First-principles data

Task: estimate the PBEsol result for Cd$_{2}$MgS$_{3}$ (Imm2, orthorhombic).
Answer: bulk elastic modulus 60 GPa

Q: What does PBEsol give for CaCN$_{2}$ (calcium carbodiimide) (C2/m, monoclinic)?
A: The bulk elastic modulus is 75 GPa.

Q: What does WC give for ordered Cd$_{0.5}$Zn$_{0.5}$S (P$\bar{4}$m2, tetragonal)?
A: The orientationally averaged effective hole mass (harmonic average) is 0.308 m₀.

Experimentally, MgCu2 (Fd-3m) has a volume of 14.42 Å³/atom (diffraction).
Q: What does EAM (force field) give for MgCu$_{2}$ (Fd$\bar{3}$m, cubic)?
A: The atomic volume is 15 Å³ per atom.

Task: estimate the PBEsol result for Mo$_{2}$CAl (P$\bar{6}$m2, hexagonal) (lattice parameters set to Mo$_{2}$CSi values).
Answer: resistivity–mean free path product in the basal plane 8.330 10⁻¹⁶ Ω m² and bulk resistivity × MFP, c direction 23.20 10⁻¹⁶ Ω m²

Task: estimate the RPBE result for WPdSi (F$\bar{4}$3m, cubic).
Answer: theoretical band gap 0.0 eV

When MgTiO3 (R-3) is measured, the bulk modulus is 161 GPa (single crystal, high-pressure single-crystal X-ray diffraction).
Task: estimate the PBEsol result for geikielite (MgTiO3) (R-3).
Answer: bulk elastic modulus 175 GPa

Experiment gives HfRu (Pm-3m) a volume of 16.77 Å³/atom (diffraction).
Task: estimate the PBEsol result for B2 HfRu (Pm$\bar{3}$m, cubic).
Answer: atomic volume 16 Å³ per atom